First-principles data

cobalt monoaluminide (CoAl) in P213, cubic by MACE-MPA-0 (machine-learned potential) => atomic volume 12 Å3/atom
Au2Li in Cmmm, orthorhombic by TPSS => atomic volume 17 Å3/atom
RuCo3GeSi3 in R3 by PET-OMat-S (machine-learned potential) => lowest optical phonon frequency at Γ (imaginary shown as negative) 143.9 1/cm
CsRbMnHgF6 in P42/mmc by GGA-PBEsol (remark: doubtful) => calculated density 5.719 g/cc, mean nearest-neighbour distance 2.273 Å, lattice parameter a 6.244 Å, c-axis lattice parameter 8.757 Å
Ga2Th in P6/mmm, hexagonal, +1.5% biaxial strain parallel to (0001) by GGA-PBEsol => perpendicular strain ε⊥ along the (0001) normal -1.521 %
Se4VW in Cmmm, orthorhombic by LDA => total magnetic moment per atom 0.1 Bohr magnetons per atom
MgSnO3 in R3m by GGA-PBE => atomic volume 14 Å3/atom
CdCl4Mn, isolated sheet, uniaxial ΔL/L0 = -2% along the in-plane direction orthogonal to a shortest lattice vector by PBE+U => E_vac − E_CBM 3.6 eV
2H-tungsten telluride in P63/mmc, hexagonal by LDA => atomic volume 24 Å3/atom
MgO2Sn in P3m1, trigonal by GGA-PBEsol (remark: doubtful: the gap is so narrow that the bands may be crossed or inverted) => calculated lowest direct bandgap 0.549 eV
Ca2CdCo3O6 in Fmmm, orthorhombic by PBE+U => atomic volume 14 Å3/atom
S5Se3Sn4 in Cm, monoclinic, Cm ordering, 46% unlike pairs by LDA => calculated lowest direct bandgap 0.510 eV [experiment: SnS1.25Se0.75 (alloy, P-3m1): optical gap = 1.71 eV (300 K, piezoreflectance)]